GGA-PBEsol run on Nb2TaRh [P4/mmm] (remark: without LO-TO splitting) finished: highest zone-center phonon = 226 cm⁻¹
HSE run on Rb2ThCl4IBr [Cm], cell parameters taken from Cs2ThCl4IBr (remark: without LO-TO splitting) finished: highest zone-center phonon = 285 cm⁻¹
HSE run on Be3MgSeTe3 [R3m] (remark: without LO-TO splitting) finished: highest zone-center phonon = 542 cm⁻¹
r2SCAN+D3(BJ) run on Rb2NaRhI4Br2 [C2/m] (remark: without LO-TO splitting) finished: highest zone-center phonon = 242 cm⁻¹
r2SCAN+D3(BJ)-ATM run on SrGa2S4 (strontium thiogallate) [I422] (remark: without LO-TO splitting) finished: highest zone-center phonon = 406 cm⁻¹
SevenNet-l3i5 (machine-learned potential) run on SrRh2B2N [I4/mmm], P = 2.5 GPa (remark: without LO-TO splitting) finished: highest zone-center phonon = 1102 cm⁻¹
r²SCAN run on BaWS4 [I4_1/amd] (remark: without LO-TO splitting) finished: highest zone-center phonon = 496 cm⁻¹
GGA-PBEsol run on Cd3ZnS2Se2 [R3m] (remark: without LO-TO splitting) finished: highest zone-center phonon = 312 cm⁻¹
r²SCAN run on GeS2 [Pna21] (remark: without LO-TO splitting) finished: highest zone-center phonon = 420 cm⁻¹
GGA-PBEsol run on LaLuAg2Cu2Zn6 [Imm2], +1.6% biaxial strain in the (010) plane, other dimensions held (remark: without LO-TO splitting) finished: highest zone-center phonon = 228 cm⁻¹
CHGNet 0.3.0 (machine-learned potential) run on WAs2 [C2/m], -0.5% biaxial strain in the (001) plane (remark: without LO-TO splitting) finished: highest zone-center phonon = 230 cm⁻¹
r²SCAN run on Ag5Cu3 [P4/mmm], under uniaxial strain of -1.5% in the [110] direction (remark: without LO-TO splitting) finished: highest zone-center phonon = 224 cm⁻¹
r2SCAN+rVV10 run on Zn3NCl2I [Pm] (remark: without LO-TO splitting) finished: highest zone-center phonon = 607 cm⁻¹
GGA-PBEsol run on K3Ta2BiO9 [P-3m1], +1.5% isotropic strain within the (0001) plane (remark: without LO-TO splitting) finished: highest zone-center phonon = 842 cm⁻¹
LDA run on KZn2BO3Cl2 [R32], +1.5% isotropic strain within the (0001) plane (remark: without LO-TO splitting) finished: highest zone-center phonon = 1254 cm⁻¹
r²SCAN run on Rb3AuI2 [Immm] (remark: without LO-TO splitting) finished: highest zone-center phonon = 87 cm⁻¹
SevenNet-0 (machine-learned potential) run on MnRuNiAl [F-43m], under uniaxial strain of +1.5% in the [001] direction (remark: without LO-TO splitting) finished: highest zone-center phonon = 285 cm⁻¹
PET-OMAD-S (machine-learned potential) run on NbRuMo2 [Imm2] (remark: without LO-TO splitting) finished: highest zone-center phonon = 242 cm⁻¹
PET-MAD-S 1.6 (machine-learned potential) run on Rb2ZrF6 [Fm-3m] (remark: without LO-TO splitting) finished: highest zone-center phonon = 580 cm⁻¹
GGA-PBEsol run on RuNi3Ge2 [P4mm] (remark: without LO-TO splitting) finished: highest zone-center phonon = 315 cm⁻¹
HSE run on FrPtH [Cmcm] (remark: without LO-TO splitting) finished: highest zone-center phonon = 1725 cm⁻¹
r²SCAN run on orthorhombic tridymite (silicon dioxide) [C222_1], under uniaxial strain of +0.8% in the [100] direction (remark: without LO-TO splitting) finished: highest zone-center phonon = 1260 cm⁻¹; vs lab value: unstrained SiO2 (rutile (stishovite), P42/mnm): highest zone-centre phonon = 967 cm⁻¹ (Raman scattering)
GGA-PBEsol run on SbSO [I4/mmm] (remark: without LO-TO splitting) finished: highest zone-center phonon = 509 cm⁻¹
BEEF-vdW run on Cs2CaH2F2 [I4/mmm], P = 1 GPa (remark: without LO-TO splitting) finished: highest zone-center phonon = 913 cm⁻¹